First-principles data

We ran GW (G₀W₀@PBEsol) on In₂GaN₃ in P3̄m1, no. 164 and found that its calculated lowest direct bandgap is 1.546 eV.
We ran r2SCAN meta-GGA on ZrSi₂O₆ in C222, no. 21 and found that its calculated lowest direct bandgap is 5.829 eV.
When cesium germanium triiodide in R3m, no. 160 is calculated with GW (G₀W₀@PBE), the calculated lowest direct bandgap is 1.630 eV. Measurements on CsGeI3 (R3m) find a band gap of 1.6 eV.
When ordered In₀.₅Al₀.₅As in Pmn2₁, no. 31 is calculated with HSE06@PBE, the calculated lowest direct bandgap is 1.310 eV.
We ran r²SCAN0 on silver iodide-IV (-1.5% biaxial strain in the (001) plane) and found that its calculated lowest direct bandgap is 3.177 eV. In the lab, unstrained AgI (P63mc) shows a band gap of 2.8 eV.
When Pb₆SeS₂Te₃ in P31m, no. 157 is calculated with DFT (PBE), the calculated lowest direct bandgap is 1.171 eV.
We ran SCAN on h-boron nitride (+1.6% uniaxial strain along [11-20]) and found that its calculated lowest direct bandgap is 3.985 eV. In experiments on BN (hexagonal layered, P63/mmc), the smallest direct gap is 6.36 eV (film, 300 K, photocurrent excitation spectroscopy).
We ran r²SCAN+D3(BJ) on BiSbSe₃ in Cm, no. 8 (at 1.5 GPa) and found that its calculated lowest direct bandgap is 0.252 eV.
We ran PBE0@PBE on Y2O3 in R-3c and found that its calculated lowest direct bandgap is 7.062 eV. In the lab, Y2O3 (Ia-3) shows a band gap of 5.6 eV (approximate value).
When ZrPdSn in F-43m (-1.5% biaxial strain in the (111) plane) is calculated with GW (G₀W₀@PBE), the calculated lowest direct bandgap is 1.471 eV.
We ran DFT (PBEsol) on ordered PbZr₀.₅Ti₀.₅O₃ in P4mm, no. 99 and found that its calculated lowest direct bandgap is 2.411 eV.
We ran r2SCAN meta-GGA on KNaH4N2 in Pm (at 3 GPa) and found that its calculated lowest direct bandgap is 2.942 eV.
We ran DFT-LDA on scandium tantalate in Cmmm, no. 65 and found that its calculated lowest direct bandgap is 2.486 eV.
We ran HSE06 hybrid DFT on ordered Ba₀.₅Sr₀.₅TiO₃ in R3m, no. 160 and found that its calculated lowest direct bandgap is 3.567 eV. As measured, Ba0.5Sr0.5TiO3 (alloy, Pm-3m) has a smallest direct gap of 3.96 eV (film, optical transmittance).
We ran PBE0@PBE on ordered Ge₀.₁₈₇₅Si₀.₈₁₂₅ in Cm, no. 8 (-1% uniaxial strain along [100]) and found that its calculated lowest direct bandgap is 1.791 eV.
We ran DFT (PBEsol) on InScGaAlSe6 in R3 and found that its calculated lowest direct bandgap is 0.966 eV.
When ordered AlSe₀.₅S₀.₅ in Pmn2₁, no. 31 (+0.8% uniaxial strain along [100]) is calculated with HSE06@PBE, the calculated lowest direct bandgap is 2.454 eV.
When cryolite-type Na₃ScCl₆ (-1.6% biaxial strain in the (001) plane) is calculated with HSE06 hybrid DFT, the calculated lowest direct bandgap is 5.730 eV.
We ran HSE06@PBE on a 2D slab of In₂GaSe₃ and found that its calculated lowest direct bandgap is 2.543 eV.
When Al₃AsSb₂ in P3m1, no. 156 (-1% biaxial strain in the (10-10) plane) is calculated with PBE0@PBE, the calculated lowest direct bandgap is 1.697 eV.
We ran r2SCAN meta-GGA on ordered Al₀.₈Ga₀.₂N in R3m, no. 160 (-1.6% biaxial strain in the (0001) plane) and found that its calculated lowest direct bandgap is 3.823 eV.
When PZO in Amm2, no. 38 (-1.2% biaxial strain in the (001) plane) is calculated with HSEsol, the calculated lowest direct bandgap is 3.905 eV.
When Cu₂CdSnO₄ in C2/m, no. 12 (-1% biaxial strain in the (001) plane) is calculated with PBEsol+U, the calculated lowest direct bandgap is 0.960 eV.
We ran LAK on zirconium silicate in P2, no. 3 and found that its calculated lowest direct bandgap is 5.063 eV.
When ordered AlP₀.₂₅As₀.₇₅ in Amm2, no. 38 (+1.8% shear strain between [001] and [010]) is calculated with HSE06@PBE, the calculated lowest direct bandgap is 2.018 eV.
When a 2D slab of ordered W₀.₅Mo₀.₅S₂ is calculated with DFT-LDA, the calculated lowest direct bandgap is 1.855 eV.
When Rb₂Ni₃S₄ in Fmmm, no. 69 is calculated with DFT (PBEsol), the calculated lowest direct bandgap is 0.878 eV.
When GeSiN₂O in Cc, no. 9 is calculated with DFT (PBE), the calculated lowest direct bandgap is 3.864 eV.
We ran B3LYP on HfSi₇C₈ in P3m1, no. 156 and found that its calculated lowest direct bandgap is 2.668 eV.
When Cd3MgS2Se2 in P3m1 is calculated with HSE06 hybrid DFT, the calculated lowest direct bandgap is 2.020 eV.
We ran r²SCAN+D3(BJ) on 2H-tin disulfide in P3̄m1, no. 164 (-2.4% biaxial strain in the (0001) plane) and found that its calculated lowest direct bandgap is 2.262 eV. As measured, unstrained SnS2 (CdI2 type (C6), P-3m1) has a smallest direct gap of 2.88 eV (direct transition, optical absorption).
We ran DFT (PBEsol) on a 2D slab of tungsten ditelluride and found that its calculated lowest direct bandgap is 1.204 eV.